Formula  Space group  System  Functional  Remark  Result  measured
Pd2LaF8  C2/m  Ni substituting for Pd (Ni_Pd), 1 in 6  r²SCAN+rVV10  -  largest atomic spin magnetic moment 1.847 μ_B  -
GdS2 (gadolinium disulfide)  P21/c  (001) surface plane, 15.5 Å film  r2SCAN meta-GGA  -  largest atomic spin magnetic moment 7.002 μ_B  -
Mn3Nb6O11  P-3m1  -  r²SCAN+rVV10  not the ground state  largest atomic spin magnetic moment 4.350 μ_B  -
VMgO2  I41/amd  -  PBEsol+SOC  -  largest atomic spin magnetic moment 2.288 μ_B; maximum magnitude of the site-projected orbital moment 0.031 μ_B  -
FeIn15Se16  P3m1  -  rVV10  doubtful: the moment doesn't fit the electron count, so bands are partly filled on this k-mesh  largest atomic spin magnetic moment 3.373 μ_B  -
FeKCl3  C2/m  -  M06-SX  -  largest atomic spin magnetic moment 3.600 μ_B  FeKCl3 (Pnma): ordered moment = 4.1 μB (for Fe, 4.2 K, neutron powder diffraction)
TiVLiSe4  Cm  (010) surface plane, 3.5 Å film  DFT (PBEsol)  -  largest atomic spin magnetic moment 1.253 μ_B  -
YAlO3 (yttrium orthoaluminate)  Pnma  W substituting for Al (W_Al), 1 in 8  r2SCAN meta-GGA  doubtful: differences from other cells or methods may come from unequal k-meshes, smearings or other settings  largest atomic spin magnetic moment 1.521 μ_B  -